TlAgTe2 (I-4m2): calculated and measured properties

### Formation energy
| source | value | notes |
|---|---|---|
| lab | -71.51 kJ/mol, or -0.1853 eV/atom | formation enthalpy, 298 K, EMF |
| lab | -62.1 kJ/mol, or -0.1609 eV/atom | formation enthalpy, 298 K, EMF |
| PBEsol | -0.005 eV/atom | calculated |
| OFR2 | -0.033 eV/atom | calculated |
| PBE | -0.033 eV/atom | calculated |
| BEEF-vdW | -0.038 eV/atom | calculated |
| RPBE | -0.035 eV/atom | calculated |
| LDA | 0.016 eV/atom | calculated |
| r²SCAN-L | -0.058 eV/atom | calculated |
| SCAN | -0.017 eV/atom | calculated |
| HSE06, corrected for spin-orbit coupling | -0.012 eV/atom | calculated |
| rev-vdW-DF2 | -0.018 eV/atom | calculated |
| HSE06 | -0.035 eV/atom | calculated |
| PBE0 | -0.027 eV/atom | calculated |
| vdW-DF-cx | -0.007 eV/atom | calculated |
| r2SCAN | -0.049 eV/atom | calculated |

### Volume
| source | value | notes |
|---|---|---|
| lab | 29.23 Å³/atom | diffraction |
| LDA | 26.84 Å³/atom | calculated |
| PBE | 30.28 Å³/atom | calculated |
| r²SCAN-L | 30.75 Å³/atom | calculated |
| HSE06+D3 | 27.19 Å³/atom | calculated |
| PBE0 | 29.41 Å³/atom | calculated |
| r2SCAN | 29.97 Å³/atom | calculated |
| optB86b-vdW | 29.09 Å³/atom | calculated |
| PBEsol | 27.97 Å³/atom | calculated |
| vdW-DF2 | 34.96 Å³/atom | calculated |
| BLYP | 34.36 Å³/atom | calculated |
| HSE06 | 28.98 Å³/atom | calculated |
| r²SCAN0 | 29.39 Å³/atom | calculated |
| HSEsol | 28.1 Å³/atom | calculated |
| B3LYP | 32.55 Å³/atom | calculated |

### Lattice constant c
| source | value | notes |
|---|---|---|
| lab | 15.22 Å | 298 K |
| PBEsol | 18.87 Å | calculated |
| LDA | 19.14 Å | calculated |
| optB86b-vdW | 18.97 Å | calculated |
| OFR2 | 18.53 Å | calculated |
| HSE06 | 17.92 Å | calculated |
| vdW-DF2 | 19.2 Å | calculated |
| PBE0 | 18.98 Å | calculated |
| r²SCANh | 18.84 Å | calculated |
| optB88-vdW | 18.95 Å | calculated |
| r²SCAN+D3 | 18.8 Å | calculated |
| r2SCAN | 18.73 Å | calculated |
| PBE | 18.98 Å | calculated |
| rev-vdW-DF2 | 18.97 Å | calculated |
| B3LYP | 19.07 Å | calculated |

### Lattice constant a
| source | value | notes |
|---|---|---|
| lab | 3.92 Å | 298 K |
| r2SCAN | 3.579 Å | calculated |
| vdW-DF2 | 3.816 Å | calculated |
| PBE0 | 3.521 Å | calculated |
| PBE+D3 | 3.417 Å | calculated |
| revPBE | 3.626 Å | calculated |
| HSE06 | 3.525 Å | calculated |
| vdW-DF-cx | 3.379 Å | calculated |
| MS2 | 3.351 Å | calculated |
| r²SCANh | 3.55 Å | calculated |
| LDA | 3.349 Å | calculated |
| PBE | 3.569 Å | calculated |
| PBEsol | 3.408 Å | calculated |
| SCAN | 3.505 Å | calculated |
| AM05 | 3.473 Å | calculated |